Computed values

formula  space group  system  method  remark  result  experiment
rhombohedral Co7Mo3Nb2Al  R3m  -  MACE-MPA-0 (machine-learned potential)  -  formation energy from the elements -0.10 eV atom⁻¹  -
trigonal Al6PAs5  P3m1  -  HSE06 hybrid DFT  -  calculated direct gap Eg,dir 2.835 eV  -
monoclinic LaAs3O8  Cm  -  DFT-LDA  doubtful  harmonic average of the effective mass of holes over crystal directions 3.630 m_0  -
SbAlP2  R3m  -  PET-OMAD-S (machine-learned potential)  -  second-order elastic constant C11 87.04 GPa; second-order elastic constant C12 30.67 GPa; second-order elastic constant C13 17.20 GPa; second-order elastic constant C33 46.36 GPa; second-order elastic constant C44 -16.04 GPa  -
cubic YBO3  Pm-3m  -  DFT (PBEsol)  -  frequency of the lowest Γ-point optical mode (negative values denote imaginary frequencies) -624.3 cm-1  -
V2NiO6  -  atomically thin sheet, under an in-plane biaxial strain of +1%  SevenNet-l3i5 (machine-learned potential)  -  E_strain 0.808 meV atom⁻¹; mean in-plane stress (σxx + σyy)/2 (negative in compression) 0.749 N/m  -
orthorhombic Pt8CoFe2Mn  Pmm2  -  DFT (PBE)  -  formation energy from the elements -0.24 eV atom⁻¹  -
cubic MnTiSr2O6  Fm-3m  -  r2SCAN meta-GGA  not the ground state  largest single-site spin moment (m_max) 2.713 μB  -
orthorhombic Fe4Ru4La3B6  Fmm2  -  PET-OMat-S (machine-learned potential)  -  modulus of rigidity (Hill average) 66.60 GPa; polycrystalline Young's modulus (Hill) 177.0 GPa; νH 0.329; polycrystalline longitudinal sound velocity 5.644 km s⁻¹; transverse wave speed cT in a polycrystalline solid 2.848 km s⁻¹; Debye temperature from elastic wave velocities 402.3 K  -
Sr3HfZr2O9  P4/mmm  +2% uniaxial strain along [001], other dimensions held  rev-vdW-DF2  -  harmonic average of the effective mass of holes over crystal directions 1.278 m_0  -
tetragonal Bi2O2Se  I4/mmm  (001) in-plane biaxial strain of +1.6%  DFT (PBEsol)  -  E_strain 5.445 meV atom⁻¹; average in-plane stress (σxx + σyy)/2 (tensile > 0) 3.088 GPa  -
tetragonal Sn2CuAgNi4  P4/mmm  ε_[100] = +0.5%, uniaxial  DFT (PBE)  -  average DOS within approximately ±0.2 eV of the Fermi level 0.630 states/eV per atom  -
Sn2SeTe  -  atomically thin sheet  DFT (PBEsol)  -  me* 0.07 m_0  -
Mo2S3Se  -  sheet, +1.5% uniaxial strain along a shortest lattice vector  SCAN  doubtful  E_vac − E_CBM 4.24 eV  -
Sn2PbSi  R3m  -  DFT (PBEsol)  -  V/N 32.3 Å3/atom  -
trigonal Be2CuAs2  P-3m1  -  MACE-MPA-0 (machine-learned potential)  -  bulk modulus K 80 GPa  -
rhombohedral NiO  R-3m  -  PBE+U  -  bulk modulus K 197 GPa  bulk modulus 173.7 GPa (298 K, Voigt-Reuss-Hill average of measured pseudocubic elastic constants)
Cd3S2Se  I-4m2  -  DFT (PBEsol)  -  cell parameter a 4.189 Å; c-axis lattice parameter 17.73 Å; ρ 5.127 g/cm³; mean nearest-neighbour (NN) spacing 2.549 Å  -
rhombohedral Al2NTe  R-3m  -  DFT (PBE)  -  formation energy from the elements 0.00 eV atom⁻¹  -
rhombohedral AgBiO2  R-3m  -  DFT (PBEsol)  -  ρ 7.984 g/cm³; mean nearest-neighbour (NN) spacing 2.121 Å; cell parameter a 3.645 Å; c-axis lattice parameter 18.92 Å; average distance from the Bi site to its 6 nearest neighbors 2.384 Å  -
monoclinic TiSi3O8  C2  -  DFT (PBE)  -  ρ 2.049 g/cm³; mean nearest-neighbour (NN) spacing 1.643 Å; cell parameter a 7.426 Å; lattice parameter b 7.610 Å; c-axis lattice parameter 7.462 Å; β (conventional cell) 90.01 degrees  -
orthorhombic ZrSc2As2Se2  Pmmm  (010) in-plane biaxial strain of +3%  PET-OMat-S (machine-learned potential)  -  V/N 24.0 Å3/atom  -
CrBr3  -  atomically thin sheet, under an in-plane biaxial strain of +0.5%  HSE06 hybrid DFT  -  magnetic moment 0.75 μ_B/atom  -
NbTaCo4  F-43m  -  DFT (PBEsol)  -  calculated band-gap energy 0.00 eV  -